r2SCAN+D3(BJ) predicts that a boron-on-nitrogen substitution in monoclinic AgNCO [P2<sub>1</sub>/m] (1 out of 12) has a calculated widest gap near the Fermi level of 2.476 eV and a calculated gap between filled and empty levels of 0.514 eV.

When MgK2H4 (I4/mmm) is measured, a = 4.036, c = 13.592 Å (diffraction). HSE06 predicts that tetragonal MgK<sub>2</sub>H<sub>4</sub> [I4/mmm] has a lattice constant a of 4.019 Å, a lattice constant c of 13.55 Å, a density of 1.617 g/cm³, a mean distance to the nearest neighbour of 2.231 Å and a shortest distance between two atoms of 1.999 Å.